Within r2SCAN, O7Sb2Sr2 [No. 74] (-0.8% biaxial strain parallel to (001)) is found to have a calculated minimum direct energy gap of 2.738 eV. Within DD-r2SCANH, F3HSi [No. 36] (under 3 GPa) is found to have a calculated minimum direct energy gap of 13.78 eV. HfO8Sn3 [No. 65] was studied in HSE06, where its calculated minimum direct energy gap equals 3.730 eV. Within PBEsol, O8ScV2Y [No. 82] (-0.75% biaxial strain parallel to (001)) is found to have a calculated minimum direct energy gap of 2.558 eV. Within GW (G0W0@PBE), B2PSb [No. 115] is found to have a calculated minimum direct energy gap of 1.184 eV. C4HgMgN4S4 [No. 82] was studied in LDA (remark: doubtful: it relaxed to a cell whose proportions differ from the given one's by over 8%), where its calculated minimum direct energy gap equals 2.548 eV. NaAg3SnSe4 [P-43m] was studied in HISS, where its calculated minimum direct energy gap equals 1.597 eV. Within PBEsol+SOC, FeNbSb [No. 216] (-3% biaxial strain parallel to (001)) is found to have a calculated minimum direct energy gap of 1.148 eV. HfTi2GeO8 [Cmmm] was studied in HSE06, where its calculated minimum direct energy gap equals 3.454 eV. H2HfSe [No. 31] was studied in PBEsol (remark: doubtful: the gap is so narrow that the bands may be crossed or inverted), where its calculated minimum direct energy gap equals 0.394 eV. Within HISS, Cd2MgS3 [No. 156] is found to have a calculated minimum direct energy gap of 2.997 eV. Within LDA, c-BN is found to have a calculated minimum direct energy gap of 8.839 eV. Measurements on BN (hexagonal (layered), P63/mmc) find a smallest direct gap of 6.42 eV (film, 300 K, photocurrent excitation spectroscopy). AlMnSi [No. 107] was studied in HSE06, where its calculated minimum direct energy gap equals 2.369 eV, its arithmetic mean of the Voigt and Reuss shear moduli equals 159.8 GPa, its modulus of elasticity (Hill average) equals 376.2 GPa, its c11 equals 360.0 GPa, its c12 equals 109.7 GPa and its c13 equals 124.3 GPa. LiNaS2Zn [No. 156] was studied in HSE06, where its calculated minimum direct energy gap equals 3.122 eV. In the lab, LiNaS2Zn (alloy, P-3m1) shows a band gap of 3.41 eV (UV-Vis transmission). Within r2SCAN, Ge2STe3 [No. 8] (at the lattice parameters of Si2STe3) is found to have a calculated minimum direct energy gap of 0.264 eV. Within DD-r2SCANH, Mg2O4Si [No. 122] (under 1.5 GPa) is found to have a calculated minimum direct energy gap of 9.083 eV. Experiment gives Mg2O4Si (Pnma) at ambient pressure an optical gap of 8.4 eV (optical absorption and reflectivity). Within WC, FH2MgRb [No. 123] (+1.5% uniaxial strain parallel to [110]) is found to have a calculated minimum direct energy gap of 3.575 eV. Within TASK, AuC4CuRb2 [No. 47] (under 0.5 GPa) is found to have a calculated minimum direct energy gap of 2.531 eV. Within PBEsol, Ga2N5Sc2Y [No. 166] is found to have a calculated minimum direct energy gap of 1.502 eV. Mo2S4Te2W [No. 8] (+2% uniaxial strain parallel to [010]) was studied in optB86b-vdW, where its calculated minimum direct energy gap equals 1.135 eV. Within r2SCANh, HgK2Se4Sn [No. 121] (+3% biaxial strain parallel to (001)) is found to have a calculated minimum direct energy gap of 2.579 eV, an elastic strain energy of 7.127 meV atom⁻¹ and an average of the two in-plane principal stresses (tension taken as positive) of 1.278 GPa. AsKSr [No. 216] was studied in WC, where its calculated minimum direct energy gap equals 1.361 eV. Within HSE06, InGa2Al3Sb6 [P3m1] (+1% biaxial strain in the (11-20) plane) is found to have a calculated minimum direct energy gap of 0.644 eV, an elastic strain energy of 2.114 meV atom⁻¹ and an average of the two in-plane principal stresses (tension taken as positive) of 1.112 GPa. BaMg2S2Se [No. 71] (+3% uniaxial strain parallel to [001]) was studied in HISS, where its calculated minimum direct energy gap equals 3.059 eV.